When tetragonal YLF is calculated with DFT-HSE06, the computed smallest direct band-gap energy E$_g$,dir is 10.34 eV. Experiment gives it a band gap of 10.0 eV (scheelite).

We ran DFT-HSE06 on LiV$_3$O$_8$ (lithium trivanadate) [P2$_1$/m] and found that its computed smallest direct band-gap energy E$_g$,dir is 3.33 eV.

We ran DFT-HSE06 on MgV$_2$O$_6$ (magnesium metavanadate) [Cmce] and found that its computed smallest direct band-gap energy E$_g$,dir is 4.40 eV.

We ran r2SCAN+U on ZnMnGeO$_4$ [Pnma] and found that its computed smallest direct band-gap energy E$_g$,dir is 1.84 eV.

When ZrNbO$_3$N [P2$_1$] is calculated with DFT-HSE06, the computed smallest direct band-gap energy E$_g$,dir is 3.85 eV.

When LaCuO3 [R-3c] is calculated with DFT-r2SCAN, the computed smallest direct band-gap energy E$_g$,dir is 0.90 eV.

When Ag$_4$O(NO$_3$)$_2$ [P-4n2] is calculated with DFT-HSE06, the computed smallest direct band-gap energy E$_g$,dir is 2.09 eV, the density is 4.22 g/cm3 and the E$_{compound}$ − E$_{competing}$ phases is 54 meV atom⁻¹.

We ran DFT-r2SCAN on Cu$_3$ZnO$_4$ [P-4m2] and found that its computed smallest direct band-gap energy E$_g$,dir is 0.77 eV.

We ran r2SCAN+rVV10 on GeV2S5 [C2/m] and found that its computed smallest direct band-gap energy E$_g$,dir is 0.16 eV.

We ran r2SCANh on half-Heusler LiMgP [F-43m] and found that its computed smallest direct band-gap energy E$_g$,dir is 3.62 eV, its density is 1.93 g/cm3 and its E$_{compound}$ − E$_{competing}$ phases is -90 meV atom⁻¹.

We ran DFT-r2SCAN on LiSbN$_2$ [I-42d] and found that its computed smallest direct band-gap energy E$_g$,dir is 1.96 eV.

When AuGeP [P2$_1$/c] is calculated with DFT-HSE06, the computed smallest direct band-gap energy E$_g$,dir is 0.89 eV.

We ran r2SCAN+rVV10 on MgSi$_2$Se$_5$ [C2/c] and found that its computed smallest direct band-gap energy E$_g$,dir is 2.61 eV.

We ran DFT-HSE06 on Zn2Be2Se3S [C2] and found that its computed smallest direct band-gap energy E$_g$,dir is 3.58 eV.

When Li$_3$Ag$_2$Al$_5$S$_{10}$ [Pna2$_1$] is calculated with r2SCANh, the computed smallest direct band-gap energy E$_g$,dir is 3.99 eV, the density is 2.81 g/cm3 and the E$_{compound}$ − E$_{competing}$ phases is 3 meV atom⁻¹.

We ran DFT-HSE06 on AgCo2O4 [C2/m] and found that its computed smallest direct band-gap energy E$_g$,dir is 0.43 eV and its density is 6.85 g/cm3.

We ran r2SCAN+rVV10 on rock-salt magnesium oxide and found that its computed smallest direct band-gap energy E$_g$,dir is 5.70 eV. Experiment gives it a band gap of 7.77 eV (rocksalt, 300 K).

When Bi$_2$O$_3$ (bismuth oxide) [Pnma] is calculated with DFT-HSE06, the computed smallest direct band-gap energy E$_g$,dir is 2.95 eV. When Bi2O3 (β, tetragonal, P-421c) is measured, the band gap is 2.58 eV.

We ran DFT-HSE06 on vacancy-ordered double perovskite cesium platinum iodide and found that its computed smallest direct band-gap energy E$_g$,dir is 1.18 eV. Experiment gives Cs2PtI6 (Fm-3m) a band gap of 1.3 eV (powder, experimental gap).

When B5C36N5 [P1] is calculated with DFT-HSE06, the computed smallest direct band-gap energy E$_g$,dir is 0.52 eV.

We ran r2SCAN+U on BaCr$_2$RuO$_6$ [P2/m] and found that its computed smallest direct band-gap energy E$_g$,dir is 0.33 eV.

We ran DFT-HSE06 on B$_4$CN$_4$ [Cm] and found that its computed smallest direct band-gap energy E$_g$,dir is 2.48 eV.

When TlMgGaF$_6$ [Imma] is calculated with DFT-HSE06, the computed smallest direct band-gap energy E$_g$,dir is 6.72 eV and the computed band gap in the presence of spin-orbit coupling is 6.38 eV.

When Cu$_2$S (copper(I) sulfide) [Cmc2$_1$] is calculated with DFT-HSE06, the computed smallest direct band-gap energy E$_g$,dir is 2.15 eV. As measured, Cu2S (γ (chalcocite), P21/c) has a smallest direct gap of 1.7 eV (film, 300 K, transmission and reflection).